{"formula": "chalcopyrite CuGaS2", "sg": "I-42d", "case": "element: Cu", "measured": "highest zone-centre phonon 372 cm⁻¹ (chalcopyrite, Raman spectroscopy)", "xc": "harmonic phonons in HSE06 (as a correction to r2SCAN's)", "lowest zone-center optical phonon frequency (HSE06, imaginary shown as negative) [cm-1]": 80, "maximum HSE06 phonon frequency at Γ (no NAC) [cm-1]": 364, "wavenumber of the softest cell-doubling phonon with the HSE06 hybrid functional (negative when imaginary) [cm-1]": 69, "HSE06 most negative phonon frequency (0 if no imaginary modes) [cm-1]": 0, "phonon ω_max (HSE06) [cm-1]": 394, "average vibrational frequency calculated with the HSE06 hybrid functional [cm-1]": 216}